Calculated properties

According to mBJ, orthorhombic HfSnGe2O8 [Cmm2, no. 35] ((010) in-plane biaxial strain of +2.4%) has a CBM effective mass of 0.33 m_0.
According to MACE-MPA-0 (machine-learned potential), orthorhombic niobium digermanide (NbGe2) [Fddd, no. 70] has an enthalpy of formation of -0.38 eV atom⁻¹. In experiments on NbGe2 (P6222), the formation enthalpy is -20.8 kcal/mol (298 K).
At the DFT-r2SCAN level, SrZnSn2O6 [P4/mmm] shows an enthalpy of formation of -1.73 eV atom⁻¹.
According to vdW-DF-C09, rhombohedral SrHfO2 [R3m, no. 160] has a cell volume per atom of 18.2 Å³/atom.
According to DFT-PBE, HfZr [P-6m2] has a cell volume per atom of 22.9 Å³/atom.
According to DFT-r2SCAN, Al2Ga4P3As3 [P1] (-1% uniaxial strain along [010]) has a calculated energy gap of 1.62 eV.
According to PBEsol+D3(BJ), cubic cesium lead bromide [Pm-3m, no. 221] (under +4.5% shear between [110] and [001]) has a calculated energy gap of 1.50 eV.
At the DFT-PBE level, a freestanding sheet of chromium ditelluride (CrTe2) (uniaxially strained in-plane by +4%, normal to a shortest lattice vector) shows a density of states within about 0.2 eV of the Fermi energy of 0.574 states/eV per atom, a spin polarization near the Fermi level of 61.86 % and a maximum local spin moment of 2.940 μB.
According to DFT-PBEsol, orthorhombic Pb2AsTaO6 [Amm2, no. 38] has a harmonic mean of the directional hole effective masses of 0.336 m_0.
According to PET-OMat-S (machine-learned potential), orthorhombic GaB7N4As4 [Pmm2, no. 25] (remark: doubtful: it includes the strain energy of another functional's geometry) has an enthalpy of formation of -0.04 eV atom⁻¹.
At the PBE0@PBE level, a sheet of BiOI (+2% uniaxial strain along a shortest lattice vector) shows an ionisation energy of 7.17 eV.
At the DFT-PBEsol level, a freestanding sheet of WSSe (+1.5% equibiaxial in-plane strain) shows a minimum optical phonon frequency ω_min at the Γ point (imaginary modes negative) of 200.6 cm^-1.
According to PET-OMat-S (machine-learned potential), trigonal Zr4Ge3Sn [P3m1, no. 156] ((0001) in-plane biaxial strain of +2.4%) has a cell volume per atom of 22.9 Å³/atom.
At the HSE06@PBE level, monoclinic CsNaH2O2 [Pm, no. 6] shows a calculated direct gap E_g,dir of 4.318 eV.
According to PET-OMat-S (machine-learned potential), cubic Mg3Cu3As4 [P-43m, no. 215] has a cell volume per atom of 20.3 Å³/atom.
According to DFT-PBE, B2 CoFe [Pm-3m, no. 221] (pressure: 5 GPa) has a cell volume per atom of 11.2 Å³/atom. In the lab, CoFe (Pm-3m) at ambient pressure shows a volume of 11.66 Å³/atom (diffraction).
At the DFT-r2SCAN level, orthorhombic VNbSe4 [Pmma, no. 51] shows a density of states within about 0.4 eV of the Fermi energy of 0.361 states/eV per atom, a spin polarization near the Fermi level of 87.67 % and a maximum local spin moment of 1.520 μB.
According to DFT (LDA), tetragonal Sr2HfZrO6 [I4/m, no. 87] has an enthalpy of formation of -3.76 eV atom⁻¹.
According to DFT-PBEsol, a freestanding sheet of cadmium oxide (CdO) (in the SnO lattice) has an ionisation energy of 5.40 eV.
At the DFT-PBEsol level, MnFePt [P3m1] (remark: not the ground state) shows a calculated energy gap of 0.00 eV.
According to AM05, a sheet of C (-1.6% biaxial strain in its plane) (remark: without LO-TO splitting) has a highest-frequency Γ mode without LO–TO splitting of 1715 cm^-1.
According to DFT (LDA), tetragonal PtCu [P4/mmm, no. 123] has a Fermi-surface average of v_F of 4.248 10⁵ m/s and a relative energy E_rel (reference: Amm2 structure) of -238.8 meV per atom.
According to DFT-PBE, tetragonal BaNi2P2 [I4/mmm, no. 139] ((001) in-plane biaxial strain of +2%) has a density of states within about 0.2 eV of the Fermi energy of 0.719 states/eV per atom, an energy relative to the unstrained structure of 4.856 meV per atom and a mean in-plane normal stress in the tension-positive convention of 2.162 GPa.
According to PET-OMAD-S (machine-learned potential), a sheet of GeBi2Te4 (-0.5% biaxial strain in its plane) has an energy relative to the unstrained structure of 0.322 meV per atom and an average in-plane stress (tensile positive) of -0.462 N/m.
At the DFT (LDA) level, Ga4N3F3 [C2] shows a CBM effective mass of 0.21 m_0.
At the CHGNet 0.3.0+D3(BJ) (machine-learned potential) level, trigonal selenium (Se) [P3121, no. 152] (remark: without LO-TO splitting) shows a highest-frequency Γ mode without LO–TO splitting of 220 cm^-1. In the lab, it shows a highest zone-centre phonon of 237 cm⁻¹ (trigonal, A1 mode, Raman scattering).
At the PET-OMat-S (machine-learned potential) level, cubic copper tantalum selenide (Cu3TaSe4) [P-43m, no. 215] shows a minimum optical phonon frequency ω_min at the Γ point (imaginary modes negative) of 69.26 cm^-1.
According to DFT (LDA), orthorhombic PbPd3S4 [Pmmm, no. 47] has a density of states within about 0.2 eV of the Fermi energy of 0.369 states/eV per atom.
At the PET-OMat-S (machine-learned potential) level, orthorhombic Co3Cu3In2Bi2 [Pmm2, no. 25] shows an enthalpy of formation of 0.27 eV atom⁻¹.
At the DFT-PBEsol level, hexagonal close-packed platinum shows a density of states within about 0.2 eV of the Fermi energy of 1.944 states/eV per atom and a Fermi-surface average of v_F of 3.647 10⁵ m/s.
According to MEAM (force field), PtNi3 [Pmmm] (+1.6% uniaxial strain along [010]) has a cell volume per atom of 12.0 Å³/atom.
At the PBE0 level, tetragonal PbSrSn2O6 [I-42m, no. 121] shows a calculated energy gap of 3.27 eV.